Simulation summary

| Compound | Symmetry | Case | Functional | Result | measured |
|---|---|---|---|---|---|
| PbSb$_{2}$O$_{6}$ (lead metaantimonate) | #51 | - | MACE-MPA-0 (machine-learned potential) | Voigt–Reuss–Hill shear modulus 30.66 GPa; E$_{VRH}$ 82.85 GPa; Poisson's ratio (Voigt–Reuss–Hill average) 0.351; longitudinal sound velocity v$_{l}$ (polycrystalline) 4.348 km s⁻¹; transverse elastic wave velocity in the polycrystal 2.082 km s⁻¹; elastic-constant Debye temperature T$_{D}$ 287.4 K | - |
| Au$_{2}$SrGeS$_{4}$ | #23 | - | DFT-PBEsol | reciprocal of the direction-averaged inverse hole effective mass 0.459 m_e; median energy of optical excitations 4.816 eV | - |
| Al$_{4}$CuIr$_{5}$ | #123 | -1% biaxial strain parallel to (001) | DFT-r2SCAN | out-of-plane strain normal to (001) 0.899 % | - |
| In3Al2P3Sb2 | Imm2 | +1% uniaxial strain along [100] | DFT-PBEsol | computed minimum direct band gap 0.425 eV | - |
| C$_{34}$H$_{42}$N$_{6}$NiS$_{4}$ | #2 | pressure: 0.5 GPa | r²SCAN+D3(BJ) | mean atomic volume 9.6 Å³/atom | C34H42N6NiS4 (P-1) at ambient pressure: volume 10.96 Å³/atom (296 K, diffraction) |
| GaCr$_{2}$Ta | #123 | - | PET-OMat-S (machine-learned potential) | bulk modulus B$_{0}$ 144 GPa | - |
| Nb$_{4}$AgCu$_{3}$O$_{12}$ | #1 | - | DFT-HSE06 | computed minimum direct band gap 2.051 eV | - |
| PbTlGeO$_{3}$F | #187 | - | DFT-HSE06 | mean atomic volume 20.3 Å³/atom | - |